When wurtzite zinc selenide (No. 186) (ε_biax = +2% in the (112̄0) plane, all other strains zero) is calculated with GW (G0W0 from HSE06), the calculated min. direct gap is 2.700 eV. In experiments on ZnSe (P63mc), the band gap is 2.87 eV (at 15 K, by transmission spectroscopy, on a single crystal).

When cubic LiRuPdIn (No. 216) is calculated with PET-OMat-S (machine-learned potential) (remark: without LO-TO splitting), the highest optical phonon frequency at Γ is 355 1/cm.

When tetragonal ordered NbHfGe₀.₅Si₀.₅ (No. 99) is calculated with MACE-MPA-0 (machine-learned potential), the lowest Γ-point phonon frequency excluding acoustic modes (imaginary reported as negative) is 78.33 1/cm.

When orthorhombic ordered In₀.₄Al₀.₆As₀.₆Sb₀.₄ (No. 44) is calculated with HSE06 hybrid DFT, the calculated energy band gap is 1.04 eV.

When rhombohedral Cd₃Zn₄Se₇ (No. 160) (biaxially strained by -2% in the (0001) plane) is calculated with Stillinger-Weber (force field), the mean atomic volume is 24.1 Å3/atom.

We ran GW (G0W0 from HSE06) on orthorhombic aluminum arsenate (No. 63) (using the AlPO₄ cell parameters) and found that its calculated energy band gap is 6.97 eV.

We ran DFT (PBEsol) on monoclinic ordered MgTe₀.₇₅S₀.₂₅ (No. 8) and found that its ε_∞ (isotropic average) is 5.400 and its long-wavelength index of refraction (isotropic average) is 2.324.

We ran r2SCAN meta-GGA on rhombohedral Pb₃Cd₂S₅ (No. 166) and found that its formation energy is -0.70 eV atom⁻¹.

When monoclinic SnPbGe₃Si₃ (No. 6) (ε_biax = +1.6% in the (001) plane, all other strains zero) is calculated with DFT (PBEsol), the lowest Γ-point phonon frequency excluding acoustic modes (imaginary reported as negative) is 39.71 1/cm.

When rhombohedral SiSbSe₃ (No. 148) is calculated with r2SCAN meta-GGA, the m_e* is 0.18 m0.

We ran HSE06 hybrid DFT on monoclinic Ca₃MgPAsI₂ (No. 6) and found that its calculated energy band gap is 2.10 eV.

When monoclinic Zn₆S₂Te₃Se (No. 8) is calculated with HSE06 hybrid DFT, the mean atomic volume is 24.9 Å3/atom.

We ran OFR2 on FeB-type hafnium monosilicide and found that its formation energy is -0.82 eV atom⁻¹. As measured, HfSi (Pnma) has a formation enthalpy of -34 kcal/mol (298 K, listed as formation energy).

When monoclinic Ag₃BiSe₄ (No. 12) is calculated with GAM, the electronic DOS in a window of about ±0.2 eV centered on the Fermi energy is 0.429 states/eV per atom.

When tetragonal FrRbK₂OBr₂ (No. 107) is calculated with r2SCAN+D3(BJ)-ATM, the formation energy is -1.75 eV atom⁻¹.

When Ir7Al (Fm-3m) is calculated with PET-MAD-S 1.6 (machine-learned potential), the mean atomic volume is 14.1 Å3/atom.

When monoclinic MgPbSn₂S₃Se (No. 6) is calculated with HSE06 hybrid DFT, the calculated min. direct gap is 0.216 eV.

When trigonal Mg₅ZnTe₆ (No. 157) is calculated with r2SCANh (remark: doubtful: it includes the strain energy of another functional's geometry), the enthalpy of mixing ΔH_mix from the P63mc end members ZnTe and MgTe is 6.832 meV/atom.

When TaNbW3 (I4mm) is calculated with r2SCAN meta-GGA, the lattice parameter a is 3.210 Å, the cell length c is 16.12 Å, the D_calc is 16.50 g cm⁻³ and the average nearest-neighbor distance is 2.761 Å.

We ran r2SCAN+rVV10+SOC on tetragonal ordered Nb₂Te₀.₂₅S₀.₇₅ (No. 107) and found that its electronic DOS in a window of about ±0.4 eV centered on the Fermi energy is 0.581 states/eV per atom and its enthalpy of mixing ΔH_mix from the P4/nmm end members Nb₂Te and Nb₂S is 6.682 meV/atom.

When monoclinic Ti₂Ag₃ (No. 12) is calculated with r2SCAN+rVV10, the formation energy is 0.07 eV atom⁻¹.

We ran r2SCAN+D3(BJ)-ATM on KNaAsH (P3m1) and found that its m_e* is 0.26 m0.

We ran rSCAN on Pb4O2SBr2 (C2/m) and found that its m_e* is 0.29 m0.

When rocksalt sodium hydride is calculated with PET-OMAD-S (machine-learned potential), the Poisson's ratio (Hill) is 0.179, the v_L (polycrystal) is 5.680 km/s, the polycrystalline transverse sound velocity is 3.552 km/s and the Debye temperature from elastic wave velocities is 485.8 K.

When HfTi2Zn (P4/mmm) is calculated with PET-MAD-S 1.6 (machine-learned potential) (remark: without LO-TO splitting), the highest optical phonon frequency at Γ is 241 1/cm.

We ran PET-OMat-S (machine-learned potential) on hexagonal Na₂AgCuSe₂ (No. 187) and found that its formation energy is -0.56 eV atom⁻¹.

When cubic MoRu₂Zn (No. 225) (10 GPa) is calculated with r2SCAN meta-GGA, the lowest Γ-point phonon frequency excluding acoustic modes (imaginary reported as negative) is 167.6 1/cm.

When orthorhombic Pd₈NiPt (No. 65) is calculated with r2SCAN meta-GGA (remark: doubtful), the enthalpy of mixing ΔH_mix from the I4/mmm end members Pd₄Ni and Pd₄Pt is -1.706 meV/atom.

We ran PET-OMat-S (machine-learned potential) on L12 PtFe₃ and found that its mean atomic volume is 13.1 Å3/atom. Experiment gives it a volume of 14.49 Å³/atom (diffraction).

When trigonal K₃LuV₂O₈ (No. 164) is calculated with r2SCAN+D3(BJ)-ATM (remark: without LO-TO splitting), the highest optical phonon frequency at Γ is 971 1/cm.

We ran r2SCAN meta-GGA on trigonal CaSnSeO₆ (No. 149) and found that its calculated energy band gap is 3.00 eV.

When trigonal BaZrSb₂O₈ (No. 164) is calculated with DFT (PBEsol) (remark: without LO-TO splitting), the highest optical phonon frequency at Γ is 897 1/cm.